Calculated properties

According to PBE+U, Eu3Pd6Ge2 in Im-3m has a largest spin moment on one atom of 6.740 μB.

At the BLYP+D3 level, wurtzite gallium phosphide (uniaxial [0001] strain of -2.4%) shows an energy relative to the unstrained cell of 7.026 meV/atom and a uniaxial stress, positive in tension of -4.344 GPa.

At the MACE-MPA-0 (machine-learned potential) level, BeZn3Te4 in Cm (ordered, space group Cm, 46% unlike pairs) shows a formation energy of -0.46 eV/atom.

At the rVV10 level, lead metastannate (PbSnO3) in P4mm (remark: doubtful) shows a volume of 14.4 Å³/atom. Experiment gives PbSnO3 (Fd-3m) a volume of 15.39 Å³/atom (diffraction).